- TiSrO3 (P21/m), +1.5% [001] uniaxial strain: PBEsol wavenumber of the lowest-lying optical phonon at the Brillouin zone centre (negative if imaginary) 60.85 cm^-1, average high-frequency dielectric constant 3.581, directionally averaged long-wavelength refractive index 1.892; vs observed: unstrained TiSrO3 (Pm-3m): refractive index = 2.409 (single crystal, at 589 nm, Verneuil boule); unstrained TiSrO3 (cubic perovskite, Pm-3m): electronic permittivity = 5.1 (single crystal, ellipsometry)
- CdAlSbS (R3m): PBEsol (remark: without LO-TO splitting) highest optical phonon frequency at Γ 403 cm^-1
- Au2CdSiS4 (Pmn21), on the lattice of Au2ZnSiS4: r2SCAN (remark: without LO-TO splitting) highest optical phonon frequency at Γ 523 cm^-1
- ordered Cd0.25Hg0.25Zn0.5Se (P3m1): B3LYP theoretical energy gap 1.28 eV
- VAuO3 (Cm): LDA+U m_h* (harmonic average over directions) 1.110 m_e
- LuAlTa2O8 (P2/m): r2SCAN enthalpy of formation -3.30 eV/atom
- RePtMo2S8 (P-6m2): BEEF-vdW density of states within about 0.4 eV of the Fermi energy 0.466 states/eV per atom, degree of spin polarisation around E_F 8.91 %, maximum atom-resolved spin moment 0.418 μ_B
- GeS (P3m1), +2% biaxial strain in (0001), no Poisson relaxation: HSE06 theoretical energy gap 1.19 eV; vs observed: unstrained GeS (orthorhombic): band gap = 1.6 eV (indirect)
- Nb4InGeN2 (P-6m2): PET-OMat-S (machine-learned potential) (remark: without LO-TO splitting) highest optical phonon frequency at Γ 505 cm^-1
- SnCsSb (P3m1): PBEsol Debye temperature from elastic constants 149.5 K
- Ti4CN3 (Amm2): r2SCAN density of states within about 0.2 eV of the Fermi energy 0.478 states/eV per atom, degree of spin polarisation around E_F 35.94 %, maximum atom-resolved spin moment 0.342 μ_B
- TiCu3 (Pm-3m), on the lattice of TiPd3: r2SCAN mean nearest-neighbour (NN) spacing 2.753 angstrom, mean bond length between the Cu site and its 12 nearest neighbours 2.753 angstrom
- 2H-SiC, [1-100]–[11-20] shear strain: +4.5%: GFN1-xTB (tight binding) E_strained − E_unstrained 9.815 meV/atom, shear stress 6.173 GPa
- Y3PBi2 (P-3m1): MACE-MPA-0 (machine-learned potential) enthalpy of formation -1.11 eV/atom
- SnZnAu2Sr (I-4m2): PBEsol elastic constant C33 101.1 GPa, elastic constant C44 24.54 GPa, direction-averaged Drude plasma frequency 5.434 eV, ω_p (basal plane) 5.724 eV, Drude plasma energy ħω_p along the c axis 4.802 eV, ρ_0λ averaged over transport directions 12.90 10⁻¹⁶ Ω m²
- Ga2AuLa (R-3m): vdW-DF2 (remark: without LO-TO splitting) highest optical phonon frequency at Γ 142 cm^-1